DFT results

Compound	Symmetry	Case	Method	Remark	Result	experiment
CaNiCl5	C2/c, No. 15	-	PBE	-	net spin moment 0.04 μB per atom	-
SnGeSi6	P-42m	-	PBEsol	-	unit-cell parameter a 5.595 angstrom; c-axis lattice parameter 5.601 angstrom; crystal density 3.408 g cm⁻³; average nearest-neighbour interatomic distance 2.402 angstrom; minimum distance from Si to its nearest neighbors 2.378 angstrom; distance from silicon to the furthest atom in its first coordination sphere 2.529 angstrom	-
ScP2S4I	P4/mmm	-	r²SCAN+rVV10	-	density of states within about 0.2 eV of the Fermi energy 0.270 states/eV per atom	-
CuAgAl2Se4	I-4, No. 82	biaxially strained by +1% in the (001) plane	PBE+D3(BJ)	-	calculated VBM–CBM gap 0.92 eV	-
ordered Ba0.5Ca0.5TiO3	P4/mmm, No. 123	under uniaxial strain of +1.6% in the [110] direction	r²SCAN	-	mean ε_trans -0.363 %	-
tetragonal yttrium oxychloride	-	-	GW (G0W0 from PBE)	-	calculated VBM–CBM gap 6.83 eV	-
CaY2CrO6	R-3	at 12 GPa	LDA	-	calculated VBM–CBM gap 0.00 eV	-
Mg2CdIn2SiO8	Cm	-	r²SCAN	doubtful	m_h* (harmonic average over directions) 2.364 mₑ	-
Cd3B2Ge3C2	P-6m2, No. 187	-	PET-OMAD-S (machine-learned potential)	-	volume 15.3 Å³/atom	-
Li2CuInAs2	R3m, No. 160	at a pressure of 10 GPa	r²SCAN	-	density of states within about 0.2 eV of the Fermi energy 0.016 states/eV per atom	-
ordered YGa0.5Al0.5N2	P2/m, No. 10	-	r²SCAN	-	calculated VBM–CBM gap 1.51 eV	-
Ni2Cu3Al3	P4mm	-	r²SCAN	doubtful: it includes the strain energy of another functional's geometry	formation energy -0.22 eV per atom	-
ordered SrHf0.5Ti0.5N2	C2/m, No. 12	-	SevenNet-l3i5 (machine-learned potential)	-	formation energy -1.28 eV per atom	-
GaAl2P2As	Imm2, No. 44	[001], [100] shear strain component = +1.5%	CHGNet 0.3.0+D3(BJ) (machine-learned potential)	-	min. optical phonon freq. at Γ (imag. as negative) 34.66 cm⁻¹	-
ordered Sc0.5Al0.5N	P-6m2, No. 187	keeping the InAlN2 lattice	MACE-MPA-0 (machine-learned potential)	without LO-TO splitting	ω_max(Γ) 514 cm⁻¹	-
CNH6F	-	sheet	PBEsol	doubtful	conduction band minimum below the vacuum level 2.83 eV	-
beta-NiZn	Pm-3m	-1.2% uniaxial strain along [001]	PBE	doubtful	strain-induced change in total energy -0.068 meV per atom; uniaxial stress (tension positive) 0.157 GPa	-
CdAs2O6 (cadmium metaarsenate)	P-31m, No. 162	biaxially strained by +0.75% in the (0001) plane	PBEsol	without LO-TO splitting	ω_max(Γ) 717 cm⁻¹	-
δ-HAlO2	Pmn21, No. 31	-	r²SCAN+D4+SOC	-	volume 7.0 Å³/atom	volume 7.05 Å³/atom (diffraction)
ordered W0.25Mo0.75Se1.25Te0.75	P3m1, No. 156	-	rVV10	doubtful: the gap is so narrow that the bands may be inverted	m_e* 0.75 mₑ	-
ordered Hf0.5Zr0.5Se2	P21/m, No. 11	-	PBEsol	-	m_e* 0.33 mₑ	-
ordered InGa0.5Al0.5O3	Cm, No. 8	[100], [010] shear strain component = +3.38%	PBEsol	doubtful: the differences between the cells may be largely numerical noise or rounding	m_e* 0.25 mₑ	-
Tl2CsScF6	I4/m, No. 87	-	PET-MAD-S 1.6+D3(BJ) (machine-learned potential)	-	formation energy -3.11 eV per atom	-
Mg2HfSiO6	R3, No. 146	-	PBEsol	doubtful: it includes the strain energy of another functional's geometry	formation energy -2.99 eV per atom	-
CdZn2Te3	P3m1	-	GW (G0W0 from PBE)	-	calculated E_g (direct) 1.666 eV	-
CoPdNi2Ge4	Pm, No. 6	under uniaxial strain of -1.5% in the [100] direction	PBEsol	-	density of states within about 0.2 eV of the Fermi energy 0.322 states/eV per atom; strain-induced change in total energy 0.958 meV per atom; uniaxial stress (tension positive) -1.266 GPa	-
ordered Zr0.25Ti0.75O2	C222, No. 21	-	PBE	-	volume 12.4 Å³/atom	-
Co2PtCu4	R3m, No. 160	-3.6% biaxial strain in (0001), no Poisson relaxation	EAM (force field)	-	strain-induced change in total energy 38.23 meV per atom; average in-plane stress (σ_xx + σ_yy)/2 (tensile > 0) -15.78 GPa	-
rock salt chromium nitride	-	-	PBEsol	not the ground state	bulk modulus B 211 GPa	bulk modulus 257 GPa (powder, 300 K, synchrotron X-ray diffraction in a large-volume press)
VSi5C6	P-4m2, No. 115	under uniaxial strain of +0.75% in the [001] direction	GFN1-xTB (tight binding)	-	calculated VBM–CBM gap 0.00 eV	-
ordered Sc0.75In0.25N	Pm-3m, No. 221	-	PET-OMAD-S (machine-learned potential)	-	bulk modulus B 198 GPa	-
hexagonal GST	-	-	rev-vdW-DF2	-	volume 30.1 Å³/atom	-